Calculated properties

[vdW-DF2] YbP (Fm-3m): a = 5.778 Å [experiment: a = 5.542 Å (rock salt (NaCl type), single crystal, 300 K, X-ray diffraction)]
[r2SCAN+D4] dilithium oxide (Fm-3m, No. 225): V/N = 8 Å^3/atom [experiment: volume 8.18 Å³/atom (diffraction)]
[revPBE+D3] Tb3Fe5O12 (Ia-3d): a = 12.402 Å [experiment: a = 12.435 Å (diffraction)]
[r²SCAN] Mg3Sb2 (P-3m1): a = 4.568 Å, lattice constant c = 7.258 Å [experiment: a = 4.582, c = 7.243 Å (α, La2O3 type)]
[BEEF-vdW] ScSI (Pmmn): formation energy = -1.7 eV atom⁻¹
[LAK] eitelite Na2Mg(CO3)2: V/N = 10 Å^3/atom [experiment: volume 10.52 Å³/atom (diffraction)]
[HSEsol] TbMnO3 (Pnma) (remark: the highest polar mode's): TO phonon wavenumber at the Brillouin zone centre = 617 cm^-1
[r2SCAN+D3] lanthanum(III) phosphate (P2_1/c, No. 14): bulk modulus = 120 GPa [experiment: bulk modulus 117 GPa (polycrystal)]
[r2SCAN+rVV10] enargite-type copper(I) tetrathiophosphate: atomization energy per atom = 3.91 eV atom⁻¹
[PBE] LiCu3TiS4 (P-43m): formation energy = -0.8 eV atom⁻¹
[vdW-DF3-opt2] AuIn2 (Fm-3m): longitudinal sound speed = 2.93 km s⁻¹, shear sound velocity = 1.36 km s⁻¹, Debye temperature = 158 K [experiment: Debye temperature 187 K (CaF2 type, calorimetric, extrapolated to 0 K)]
[r2SCAN+rVV10] olivine-type beryllium aluminium oxide: static k value = 9 [experiment: static permittivity 8.93 (chrysoberyl)]
[RPBE] h-yttrium indate: static k value = 15 [experiment: static permittivity 10 (295 K, impedance spectroscopy)]
[PET-MAD (a learned potential that was trained on r2SCAN), at its own relaxed structure and not DFT's] Ca3WO6 (P21/c): formation energy = -3.1 eV atom⁻¹ [experiment: formation enthalpy -2933 kJ/mol (298 K)]
[LAK] palladium monoselenide (P4_2/mbc, No. 135): V/N = 21 Å^3/atom [experiment: volume 19.50 Å³/atom (153 K, diffraction)]
[vdW-DF3-opt2] Cu2MnAl Heusler alloy: V/N = 13 Å^3/atom [experiment: volume 13.17 Å³/atom (diffraction)]